crystal, space group, case, theory, remark, result, experimental value
AlGaNP, R3m, "neutral Al-on-P antisite, 28-atom cell", HSE06+D4, -, calculated widest DOS gap near the Fermi level EF 0.825 eV; calculated highest occupied to lowest unoccupied eigenvalue gap 0.825 eV, -
RuCoAl2, Fm-3m, "Sn substituting for Al, 1 in 16", SevenNet-l3i5 (machine-learned potential), -, substitutional energy 1.88 eV, -
ordered InSb0.5As0.5(010) slab, Cm, 6.7 Å thin film, LDA, -, calculated electronic band gap 0.23 eV, "InSb0.5As0.5 (alloy, zinc blende, F-43m): band gap = 0.11 eV (film, 5 K, magneto-infrared transmission)"
wurtzite CuI(10-10) slab, P63mc, 3.6 Å thin film, PW91, -, CBM depth below vacuum 2.37 eV, CuI (F-43m): electron affinity = 2.1 eV
ordered YIn0.5Al0.5O3, R3, -, LDA, -, E_f -3.26 eV per atom, -
AsCd2O6P, -, 2D sheet, HSE06, doubtful, CBM depth below vacuum 5.55 eV, -
Ge2SSe2Sn, P3m1, -, PET-OMAD-S (machine-learned potential), -, "C44 37.90 GPa; Voigt-Reuss-Hill Poisson ratio ν_VRH 0.266; longitudinal sound velocity vl (polycrystalline) 3.786 km/s; speed of sound (shear waves, polycrystal) 2.136 km/s; Debye temperature ΘD from the average sound velocity 250.5 K", -
C54 Ge2Ti(010) slab, Fddd, 10.7 Å thin film, MACE-MPA-0 (machine-learned potential), -, specific surface energy 1.36 J m-2, -
AgInTe2(11-20) slab, R3m, 7.0 Å thin film, PBE, -, calculated minimum direct band gap 0.564 eV, "bulk AgInTe2 (I-42d): smallest direct gap = 1.12 eV (300 K, absorption)"
NiGa2S4, P-3m1, "sheet, 1 layer", vdW-DF-cx, not the ground state; doubtful: the cell isn't fully relaxed, work function φ 4.35 eV, -
FePTe3, -, sheet, HSE06, -, ionisation energy 5.80 eV, -
NbSi3C4, P3m1, "Ga substituting for Si (site 2 of 3), 1 in 12", r2SCAN, "doubtful: the average over energy may be far from the value at the Fermi level itself, and can even change the other way", DOS near EF (about ±0.4 eV) 0.226 states/eV per atom, -
chalcopyrite CuInSe2, I-42d, "Hg_In center, on 1 of 8 sublattice sites", PET-OMat-S (machine-learned potential), -, substitutional energy 0.93 eV, -
ordered Mg2Ge0.5Si0.5O4, P3m1, "neutral Si_Mg center (site 2 of 2), pure-element reservoirs, 28-atom supercell", PBEsol, -, energy of formation 5.12 eV, -
Si, I-43m, "neutral V_Si center (site 4 of 4), pure-element reservoirs, 46-atom supercell", spline MEAM (force field), -, energy of formation 2.54 eV, -
Zr2Ta3, R-3m, -, PBEsol, -, lattice constant a 4.755 angstrom; unit-cell edge length c 14.64 angstrom, -
HfTiGe2Si2, C2, "(100) surface, 6.5 Å film", PBEsol, -, work function φ 4.19 eV, -
NbO6RuSr2, I4/m, "neutral V_O center (4-fold site), pure-element reservoirs, 30-atom supercell", MACE-MPA-0 (machine-learned potential), -, energy of formation 4.46 eV, -
GeSi13, R3m, -, GFN1-xTB (tight binding), -, B0 83 GPa, -
MoS2Se2Ta, P3m1, "neutral Se_Mo center, pure-element reservoirs, 24-atom supercell", r²SCAN+rVV10, doubtful: it includes the strain energy of another functional's geometry, energy of formation 5.58 eV, -
half-Heusler IrMnSb, F-43m, "neutral Ir vacancy, 24-atom cell", BLYP, -, DOS near EF (about ±0.4 eV) 0.457 states/eV per atom; spin polarisation of the electronic states near the Fermi level 35.16 %; total spin moment ms of the cell 25.76 μ_B; largest local magnetic moment (spin contribution) 3.689 μ_B, -
PbSnTe4Tl2(100) slab, C2/m, 7.4 Å thin film, PBEsol, -, work function φ 4.37 eV, -
OSeTh, P4/nmm, "neutral V_O center, pure-element reservoirs, 24-atom supercell", r2SCAN, -, energy of formation 6.43 eV, -
WSSe, Pm, -, PBE0@PBE, -, calculated widest DOS gap near the Fermi level EF 2.053 eV; calculated highest occupied to lowest unoccupied eigenvalue gap 2.053 eV, "WSSe (P3m1): optical gap = 1.9 eV (film, 1 layer, 0 K, photoluminescence)"